DFT results

formula  space group  system  experimental value  functional  computed bandgap [eV]
zincblende Si0.5Ge0.5  -  -  Si0.5Ge0.5 (alloy, amorphous): optical gap 1.45 eV (film, hydrogenated a-Si,Ge:H, about 50 at.% Ge, glow discharge, Tauc plot)  DFT-HSE06  1.13
rocksalt lanthanum arsenide(001) surface  Fm-3m  t_film = 9.3 Å  -  PBE+D3(BJ)  0.00
monoclinic aluminum tantalum niobium oxide (Al2TaNbO8)  Cm  -  -  RPBE  3.69
monoclinic ordered Ga0.5Al1.5O3  Pm  -  Ga0.5Al1.5O3 (alloy, R-3c): band gap 7.88 eV (film, XPS energy-loss onset)  HSE06@PBE  5.10